First-principles data

AlIn<sub>2</sub>N<sub>3</sub> in #6 / HSE / volume 13.6 Å³/atom
In5PSb4 in I-4 / PET-OMat-S+D3(BJ) (machine-learned potential) / energy of formation -0.05 eV/atom
wurtzite magnesium monoxide / rigid-ion Morse (force field) / volume 12.1 Å³/atom; vs lab value: MgO (Fm-3m): volume = 9.33 Å³/atom (diffraction)
Ge<sub>3</sub>PtSe<sub>4</sub>Te<sub>4</sub> in #8 / optB88-vdW (remark: doubtful: it includes the strain energy of another functional's geometry) / energy of formation -0.12 eV/atom
Mo<sub>2</sub>S<sub>5</sub>TeW in #156 / rVV10 / lowest optical phonon at the zone centre (negative if imaginary) 21.49 cm⁻¹
IrRhSn4 in P4/mmm / PET-OMat-S (machine-learned potential) / bulk modulus 103 GPa
CsI<sub>4</sub>K<sub>2</sub>Rb in #10, at 4 GPa / GGA-PBEsol (remark: without LO-TO splitting) / top optical phonon 165 cm-1
BeS<sub>5</sub>Zn<sub>4</sub> in #119 / BEEF-vdW / mean electron mass 0.21 m_e